Calculated properties

Compound; Space group; System; Method; Volume per atom [Å^3/atom]; measured
InBSbP; P3m1; -; DFT-PBE; 20.7; -
cubic tantalum monocarbide; -; P = 6 GPa; DFT-PBEsol; 10.8; TaC (Fm-3m) at ambient pressure: volume = 11.04 Å³/atom (diffraction)
half-Heusler titanium cobalt antimonide; F-43m; -; DFT (LDA); 16.0; -
3C-SiC; F-43m; +3% biaxial strain in the (110) plane; GFN1-xTB (tight binding); 11.8; unstrained SiC (F-43m): volume = 10.35 Å³/atom (diffraction)
PtRh; P-3m1; -; DFT-r2SCAN; 14.6; -
TiSiC2; P3m1; +2% uniaxial deformation along [0001]; DFT-PBEsol; 11.6; -
α-lithia; -; P = 2 GPa; DFT-PBEsol; 7.9; Li2O (Fm-3m) at ambient pressure: volume = 8.19 Å³/atom (diffraction)
Rb2BrCl; P4/mmm; -; DFT-PBE; 40.5; -
tetragonal diplatinum silicide; -; +1.5% uniaxial deformation along [100]; vdW-DF-C09; 15.6; unstrained Pt2Si (I4/mmm): volume = 15.49 Å³/atom (diffraction)
CsCl-type ScPt; -; -; DFT-r2SCAN; 17.7; volume = 17.48 Å³/atom (diffraction)
HfMoSi; P3m1; -; PET-MAD-S 1.6 (machine-learned potential); 17.7; -
LaAl; Cmcm; -; PET-OMat-S (machine-learned potential); 29.4; -
HfSiSe4; I41/amd; -; DFT-r2SCAN; 24.5; -
zinc-blende indium(III) phosphide; -; +1.2% uniaxial deformation along [111]; GFN1-xTB (tight binding); 26.8; unstrained InP (F-43m): volume = 25.27 Å³/atom (diffraction)
cubic potassium bismuthide; Fm-3m; -; PBE+D3; 40.6; K3Bi (P63/mmc): volume = 45.17 Å³/atom (diffraction)
YRh2; Fd-3m; -; DFT-r2SCAN; 17.6; volume = 17.29 Å³/atom (diffraction)